First-principles data

Formula	Space group	System	Method	Result	measured
Ti₆NiAl	No. 200	biaxially strained by -0.5% in the (001) plane	DFT (PBEsol)	volume per atom 15 Å3/atom	-
VCo₃Se₆	No. 148	-	DFT (PBEsol)	max. atomic spin moment ms 1.331 μB	-
C₄H₅N₃O₂	No. 1	at 6 GPa	HSE06+D3	volume per atom 8 Å3/atom	C4H5N3O2 (P1) at ambient pressure: volume = 9.69 Å³/atom (105 K, diffraction)
V₃MnGa₂C₂	No. 164	P3̄m1-ordered, unlike-pair fraction 17%	WC	density of states within about 0.4 eV of the Fermi energy 0.568 states/eV per atom; spin polarization ratio near the Fermi energy 1.22 %; max. atomic spin moment ms 2.447 μB	-